Simulation summary

* Ti3Si4C7 (R3m, no. 160): HSE06 calculated lowest direct bandgap 1.977 eV
* ScFeSi (Pnma): WC electronic density of states near the Fermi level (within about 0.4 eV) 1.017 states/eV per atom
* Cr-In compound CrIn (P4/nmm, no. 129): r2SCAN (remark: not the ground state; doubtful) V/N 17 A^3/atom
* C10H12N2O4 (P-1): r2SCAN+D3(BJ) (remark: doubtful) c lattice constant 8.026 Å; vs experimental value: a = 4.954, b = 6.419, c = 8.418 Å (single crystal, 294 K, single-crystal X-ray diffraction, on the paper's own axes)
* Hf4N2AsS (P-6m2, no. 187), lattice fixed to that of Hf4C2AsS: r2SCAN ⟨dNN⟩ 2.395 Å, ⟨d⟩ from the N site to its 6 NNs 2.292 Å
* Mg2ZrRu4Ge (P4/mmm): PBEsol electronic density of states near the Fermi level (within about 0.2 eV) 0.956 states/eV per atom, GH 77.78 GPa, Hill-averaged Young's modulus 203.9 GPa, elastic tensor component C11 284.0 GPa, elastic tensor component C12 109.2 GPa, elastic tensor component C13 141.9 GPa
* ruthenium cobalt nickel silicide RuCoNi2Si8 (R-3m, no. 166), at a pressure of 12 GPa: vdW-DF3-opt2 electronic density of states near the Fermi level (within about 0.4 eV) 0.244 states/eV per atom
* HfO2 (Pca21): HSE06 calculated lowest direct bandgap 6.327 eV; vs experimental value: HfO2 (monoclinic, P21/c): smallest direct gap = 5.61 eV (powder, 300 K, diffuse reflectance)
* K2NiF4-type La2NiO4, [100]–[001] shear strain: +3.6%: BEEF-vdW (remark: not the ground state) electronic density of states near the Fermi level (within about 0.2 eV) 0.288 states/eV per atom, DOS spin polarization near EF -59.32 %, maximum site-projected spin moment 1.018 μ_B, strain energy 3.240 meV/atom; vs experimental value: unstrained La2NiO4 (phase not stated): ordered moment = 1.68 μB (for Ni, neutron diffraction)
* C3H9In (P4_2/n, no. 86), at a pressure of 3 GPa: rVV10 V/N 8 A^3/atom; vs experimental value: C3H9In (P42/n) at ambient pressure: volume = 10.27 Å³/atom (100 K, diffraction)
* PbH3Br (Cmc2_1, no. 36): LDA average electron effective mass 0.25 m_0
* HfTiVTa2C5 (Pm, no. 6): r2SCAN V/N 11 A^3/atom
* C4H6Te4 (P2_1/c, no. 14): HSE06+D3(BJ) V/N 14 A^3/atom
* calcium mercury germanide CaHgGe (P6_3mc, no. 186): SCAN electronic density of states near the Fermi level (within about 0.2 eV) 0.113 states/eV per atom
* ZrMo3 (Immm): RPA@r2SCAN formation energy from the elements 0.0 eV atom⁻¹
* WMo3Se3Te5 (P3m1, no. 156): rev-vdW-DF2 formation energy from the elements -0.3 eV atom⁻¹